| formula | symmetry | case | functional | remark | mean atomic volume [Å^3/atom] | observed |
|---|---|---|---|---|---|---|
| C17H22B10 | No. 2 | at 2 GPa | rVV10 | doubtful: the cell isn't fully relaxed | 8 | C17H22B10 (P-1) at ambient pressure: volume 9.63 Å³/atom (293 K, diffraction) |
| In2Pt12ZrHf | No. 139 | +3% biaxial strain in the (110) plane | PBEsol | - | 16 | - |
| C6Al2Cl10N2S4 | No. 2 | at 3 GPa | HSE06+D3 | - | 19 | C6Al2Cl10N2S4 (P-1) at ambient pressure: volume 22.63 Å³/atom (293 K, diffraction) |
| PdNi3B2 | Fmm2 | -2% uniaxial strain along [100] | r2SCAN | - | 9 | - |
| AlGaIn2N4 | No. 38 | -0.5% uniaxial strain along [100] | GFN1-xTB (tight binding) | - | 15 | - |
| Cd2Hg2SeTe3 | P3m1 | - | SevenNet-l3i5 (machine-learned potential) | - | 35 | - |
| Cd4CuPd5 | No. 123 | +4.5% uniaxial strain along [110] | PET-OMAD-S (machine-learned potential) | - | 16 | - |
| CaSrAs4O8 | No. 8 | - | r2SCAN+D3(BJ) | - | 16 | - |
| C5As4 | R3c | - | r2SCAN+D4 | - | 23 | - |
| In2GaAs3 | C2/m | - | SevenNet-0 (machine-learned potential) | doubtful: this method may have relaxed the cell to another structure than the given one | 23 | - |
| Ni3Ti | No. 59 | at 5 GPa | MEAM (force field) | - | 12 | Ni3Ti (P63/mmc) at ambient pressure: volume 11.67 Å³/atom (diffraction) |
| Ga4Ti2Hf | No. 71 | at 8 GPa | PET-MAD-S 1.6 (machine-learned potential) | - | 15 | - |
| BiIn5Ag2Ni2 | No. 156 | -1.5% biaxial strain in the (0001) plane | HSE06 | - | 21 | - |
| InAlSi2S6 | No. 149 | - | MACE-MPA-0+D3(BJ) (machine-learned potential) | - | 20 | - |
| Hf2O | No. 164 | - | vdW-DF-cx | - | 15 | - |
| SrAu3Ge | P4/nmm | - | SevenNet-0 (machine-learned potential) | - | 23 | volume 21.52 Å³/atom (110 K, diffraction) |
| Fe3Pd2Ni | Imma | - | PBEsol | - | 12 | - |
| Co4FeRe5 | No. 123 | - | PBEsol | doubtful | 12 | - |
| BaZrAs2 | P63/mmc | -1% biaxial strain in the (10-10) plane | PBEsol | - | 26 | - |
| Cu3NiHf8 | No. 123 | - | PBEsol | - | 18 | - |
| Sn2MgI6 | No. 12 | - | r2SCAN+rVV10 | - | 39 | - |
| Ni3FeV2 | No. 123 | - | r2SCAN | - | 11 | - |
| Zn3Pb3S2Te4 | No. 99 | - | PBEsol | - | 27 | - |
| Ga2SrBaF10 | No. 44 | - | PBEsol | - | 16 | - |
| IrRhNi4Al6 | I4mm | - | HSEsol | - | 12 | - |
| ordered Ta0.5Nb0.5C | No. 187 | at 5 GPa | r2SCAN | - | 11 | - |
| Be2SSe | I-42d | -3% biaxial strain in the (100) plane | PBEsol | - | 15 | - |
| Mo3Ge | No. 194 | - | PBEsol | - | 15 | - |
| Ta4Ir | I4/m | - | vdW-DF2 | - | 18 | - |
| Sn2PdAu4Ag | No. 25 | - | SG4 | - | 18 | - |
| C18H14N2S4 | P21/c | -0.5% biaxial strain in the (100) plane | rVV10 | - | 11 | unstrained C18H14N2S4 (P21/c): volume 11.28 Å³/atom (295 K, diffraction) |
| Mo2W6Cr3 | No. 12 | - | PET-OMat-S (machine-learned potential) | - | 15 | - |